DFT results

crystal; symmetry; system; experiment; method; B_0 [GPa]
Zr₂V₃Mo₂; R3̄m, rhombohedral; -; -; GGA-PBEsol; 172
SiNiGe; Pnma, orthorhombic; -; -; PET-OMat-S (machine-learned potential); 110
SrEu₄Mg; P4/mmm, tetragonal; same cell size and shape as SrCa₄Mg; -; MACE-MPA-0 (machine-learned potential); 17
B4 magnesium sulfide; -; from an initial WZ structure; MgS (Fm-3m): bulk modulus 78.9 GPa (powder, high-pressure equation of state); r²SCAN; 61